DFT results

## alpha-Sb5O7I
r2SCAN+rVV10 results
calculated least direct gap: 2.98 eV
calculated band gap with spin-orbit coupling: 2.80 eV
lab value: optical gap = 3.3 eV (2MC, single crystal, 298 K, optical absorption edge)

## defect chalcopyrite cadmium indium selenide
HSE06 results
calculated least direct gap: 1.85 eV
calculated band gap with spin-orbit coupling: 1.71 eV
calculated least direct gap with spin-orbit coupling: 1.71 eV
lab value: smallest direct gap = 1.49 eV (β, absorption edge), band gap = 1.3 eV (β, indirect, absorption edge)

## Cu1 F7 P1 (Imma)
HSE06 results
calculated least direct gap: 5.08 eV

## LaCuSnS3 (P21/m)
HSE06 results
calculated least direct gap: 2.38 eV
calculated band gap with spin-orbit coupling: 2.14 eV
calculated least direct gap with spin-orbit coupling: 2.37 eV

## F6 Hg1 Mg1 Ni1 (P-31c)
HSE06 results
calculated least direct gap: 4.02 eV
calculated band gap with spin-orbit coupling: 3.94 eV

## Cl5 Pb1 Tl3 (P4_1)
HSE06 results
calculated least direct gap: 3.93 eV
calculated band gap with spin-orbit coupling: 3.43 eV
calculated least direct gap with spin-orbit coupling: 3.43 eV

## K2Os3NbO12 (C2)
HSE06 results
calculated least direct gap: 1.07 eV

## InS (R3m)
HSE06 results
calculated least direct gap: 1.66 eV
calculated band gap with spin-orbit coupling: 1.66 eV
lab value: InS (Pnnm): band gap = 1.9 eV (single crystal, 300 K, optical measurements); InS (β, orthorhombic): smallest direct gap = 2.58 eV

## Gd2 H4 Se1 (R-3m)
HSE06 results
calculated least direct gap: 2.40 eV

## Cr1 F6 Y1 (C2/m)
HSE06 results
calculated least direct gap: 5.80 eV

## Br2 Fr5 H3 (C2/m)
r2SCAN+rVV10 results
calculated least direct gap: 2.92 eV
calculated band gap with spin-orbit coupling: 2.79 eV
calculated least direct gap with spin-orbit coupling: 2.91 eV

## RbCa2PuCl8 (P2/m)
r2SCAN+rVV10 results
calculated least direct gap: 1.00 eV
calculated band gap with spin-orbit coupling: 0.85 eV

## Pd1 Pt1 S2 (Pmna)
HSE06 results
calculated least direct gap: 1.26 eV
calculated band gap with spin-orbit coupling: 1.21 eV
calculated least direct gap with spin-orbit coupling: 1.21 eV

## Ag1 Al1 Cr4 S8 (F-43m)
HSE06 results
calculated least direct gap: 2.37 eV

## Ag6 As2 O13 V2 (C2/c)
r2SCAN results
calculated least direct gap: 1.48 eV

## Li1 O4 Rb1 Ru1 (P6_3)
r2SCAN results
calculated least direct gap: 1.35 eV